Compound, Symmetry, Method, Elastic constant C33 [GPa], Elastic constant C44 [GPa], Elastic constant C66 [GPa], observed
ErVO4, I41/amd, r²SCAN+rVV10, 342, 51.8, 20.0, "C33 = 313 GPa (Brillouin scattering), C44 = 50.1 GPa (Brillouin scattering), C66 = 17.7 GPa (Brillouin scattering)"
rocksalt ZrC, -, HSEsol, 521, 176, 176, C44 = 160 GPa (rock salt (B1))
delta-NbN, -, LDA, 783, 82.5, 82.5, "C44 = 117 GPa (295 K, neutron scattering)"
rhombohedral AlLaO₃, -, vdW-DF2, 366, 101, 99.9, "C33 = 411 GPa (Brillouin scattering and ultrasound), C44 = 121 GPa (Brillouin scattering and ultrasound), C66 = 93 GPa (Brillouin scattering and ultrasound)"
AlTa₄C₃ MAX phase, -, LAK, 444, 142, 172, -
beta-Mg₂Si, -, PBE+D3, 124, 49.6, 49.6, C44 = 46.4 GPa
lillianite (Bi₂Pb₃S₆), -, PBE+D3, 93.4, 2.9, 40.3, -
zincochromite (Cr₂ZnO₄), -, r²SCANh, 291, 98.0, 98.0, -
monoclinic MnB₄, No. 14, HSE06+D3, 582, 278, 289, -
Nb₂CAs MAX phase, -, GGA-PBEsol, 355, 181, 118, -
rocksalt PbSe, -, r²SCANh, 131, 18.9, 18.9, C44 = 16 GPa (cubic)
C15 ZrFe2, Fd-3m, HSE, 216, 69.4, 69.4, -